Calculations on Sr$_{3}$Sn$_{2}$O$_{7}$ in I4/mmm with RPBE yield a reciprocal of the direction-averaged inverse hole effective mass of 1.335 m_0.
With GGA-PBEsol, we obtain for MoSiC$_{2}$ in P3m1 an average band velocity magnitude at E$_{F}$ of 3.669 10⁵ m/s.
Calculations on Ta$_{2}$Si$_{3}$C$_{5}$ in R3m with MACE-MPA-0 (machine-learned potential) yield a B$_{0}$ of 160 GPa.
Calculations on Pb4C3Ge in Amm2 (-2% uniaxial strain along [001]) with revPBE+D3(BJ) yield a density of states N(E) averaged over approximately E$_{F}$ ± 0.2 eV of 0.165 states/eV per atom.
With GGA-PBE, we obtain for Cu2BrI in Pmc21 a crystal density of 5.313 g/cm^3, an average nearest-neighbor distance of 2.539 Å, a cell parameter a of 4.204 Å, a unit cell dimension b of 7.216 Å, a c-axis lattice parameter of 6.880 Å and an average distance from the Br site to its 4 nearest neighbors of 2.520 Å.
Calculations on Al$_{2}$PCl in R$\bar{3}$m (on the lattice of In2PCl) with GGA-PBEsol (remark: doubtful) yield an average band velocity magnitude at E$_{F}$ of 5.158 10⁵ m/s.
With GGA-PBEsol, we obtain for TiTaSi$_{4}$ in F222 (+3% uniaxial strain along [100]) an atomic volume of 14.4 Å^3/atom.
With GGA-PBE, we obtain for PbZn$_{2}$N$_{2}$ in P$\bar{3}$m1 an isotropic shear modulus μ (Hill approximation) of 49.51 GPa, a polycrystalline Young's modulus (Hill) of 129.0 GPa, a C11 of 187.6 GPa, a C12 of 68.42 GPa, a C13 of 78.85 GPa and a C33 of 157.2 GPa.
Calculations on Hg$_{3}$SiO$_{5}$ in P4/nmm with GGA-PBE yield a computed band gap of 0.00 eV.
With SevenNet-l3i5 (machine-learned potential), we obtain for Mg2SnSiN4 in C2 a B$_{0}$ of 141 GPa.
With GGA-PBE, we obtain for MgZnTe2 in P-4m2 (+2.4% biaxial strain in the (110) plane) an atomic volume of 32.5 Å^3/atom.
With SevenNet-0+D3(BJ) (machine-learned potential), we obtain for ZnSnO$_{2}$ in P4mm (remark: doubtful: it relaxed to a cell whose proportions differ from the given one's by over 8%) an atomic volume of 15.1 Å^3/atom.
With DFT-LDA, we obtain for GaAl$_{5}$N$_{3}$As$_{3}$ in P3m1 (remark: doubtful: it includes the strain energy of another functional's geometry) an enthalpy of formation of -0.69 eV per atom.
Calculations on LiAg$_{3}$O$_{2}$ in Ibam (+2.25% biaxial strain in the (001) plane) with PET-OMAD-S (machine-learned potential) yield an atomic volume of 14.0 Å^3/atom. Experiment gives unstrained LiAg3O2 (Ibam) a volume of 14.10 Å³/atom (diffraction).
Calculations on Mn3Ni3SbP2 in P-6 (+2.4% biaxial strain in the (0001) plane) with GGA-PBE yield an atomic volume of 12.9 Å^3/atom.
With HSE, we obtain for HfSnS$_{2}$Se$_{2}$ in P3m1 (-2.25% uniaxial strain along [11-20]) a computed band gap of 1.18 eV.
Calculations on HFeSe2 in Pnnm (-2% biaxial strain in the (001) plane) with GGA-PBE yield an atomic volume of 13.9 Å^3/atom.
Calculations on tetragonal WSi$_{2}$ (+2% biaxial strain in the (001) plane) with GGA-PBE yield a cell parameter a of 3.293 Å, a c-axis lattice parameter of 7.817 Å, a crystal density of 9.405 g/cm^3, an average nearest-neighbor distance of 2.593 Å, a shortest center-to-vertex distance in the W coordination polyhedron of 2.618 Å and a longest center-to-vertex distance in the W coordination polyhedron of 2.662 Å. When unstrained WSi2 (C11, tetragonal, I4/mmm) is measured, a = 3.211, c = 7.829 Å. When unstrained WSi2 (tetragonal, I4/mmm) is measured, the density is 9.87 g/cm³ (theoretical density).
Calculations on Mg4NPCl2 in I-4m2 with PET-OMAD-S (machine-learned potential) yield an enthalpy of formation of -1.03 eV per atom.
Calculations on TiTaSi$_{2}$ in P4/mmm with r²SCAN yield a crystal density of 7.083 g/cm^3, an average nearest-neighbor distance of 2.552 Å, a cell parameter a of 3.618 Å, a c-axis lattice parameter of 5.104 Å and an average distance from the Ti site to its 6 nearest neighbors of 2.556 Å.
Calculations on LiSbSe$_{2}$ in I4$_{1}$/amd with GGA-PBE yield an enthalpy of formation of -0.67 eV per atom.
Calculations on Cs$_{2}$LuAgI$_{6}$ in Fm$\bar{3}$m (+0.75% shear strain between [110] and [001]) with HSE06@PBE yield a computed band gap of 3.17 eV.
With GGA-PBEsol, we obtain for LiPF$_{4}$ in P$\bar{4}$3m an atomic volume of 13.5 Å^3/atom.
Calculations on Mg$_{2}$GeSiO$_{6}$ in Cc with r²SCAN yield a cell parameter a of 10.29 Å, a unit cell dimension b of 8.824 Å, a c-axis lattice parameter of 5.387 Å, a crystal density of 3.611 g/cm^3, an average nearest-neighbor distance of 1.740 Å and a lattice angle β of the conventional cell of 112.7 deg.